DFT results

[PBE] MgNi2Sb (Fm-3m, #225): volume = 15 Å³/atom [experimental value: volume 13.84 Å³/atom (diffraction)]
[PBE] NaBaUTe3 (C2/m): density = 5.89 g/cm³, energy above competing phases = 52 meV/atom, cohesive energy = 3.82 eV/atom, states at Fermi level = 0.18 per eV per atom
[r²SCAN] CaAgAs (P-62m, #189): shear modulus = 41 GPa, Young's modulus = 101 GPa
[r2SCAN+rVV10] KSiB5 (P4mm, #99): calculated least direct gap = 0.33 eV
[r2SCAN+rVV10] CsNaPbO3 (C2/c, #15): shear modulus = 20 GPa, Young's modulus = 53 GPa
[r²SCAN] KBaScH6 (P-6m2), no spin: formation energy = -0.5 eV/atom
[PBE] Rb3TlSi2F12 (P-4m2, #115): volume = 18 Å³/atom
[PBE] Mn2Hf3O8 (R-3m): largest atomic moment = 3.86 μB, magnetisation = 0.00 T, lead of parallel spins over the best other order = -40 meV per magnetic atom
[r2SCAN+D4] lutetium oxychloride (R-3m, #166): density = 6.82 g/cm³, energy above competing phases = -98 meV/atom
[r2SCAN+rVV10] CaScIrO6 (P21, #4): formation energy = -2.1 eV/atom
[r²SCAN] TiNi6Al (P4/mmm, #123): magnetic moment = 0.0 μB/atom
[r2SCAN+U] LiMnCl3 (R-3, #148): density = 2.70 g/cm³, energy above competing phases = 13 meV/atom
[the learned potential PET-MAD, at its own relaxed structure and not DFT's] lithium dititanate (P2/m, #10): volume, as a learned potential alone relaxes it = 9.74 Å³ per atom, formation energy, as a learned potential alone relaxes it = -3.008 eV per atom, energy above rivals, as a learned potential alone relaxes it = 34 meV per atom
[r²SCAN] CrP2 (C2/m): formation energy = -0.4 eV/atom
[r²SCAN] NaMnFeOsO6 (R3, #146): largest atomic moment = 3.72 μB, magnetisation = 0.67 T, size of the spin polarisation at Fermi level = 100 %, lead of parallel spins over the best other order = 13 meV per magnetic atom
[r2SCAN+rVV10] KNaO (P4/nmm, #129): density = 2.72 g/cm³, energy above competing phases = -5 meV/atom, cohesive energy = 2.94 eV/atom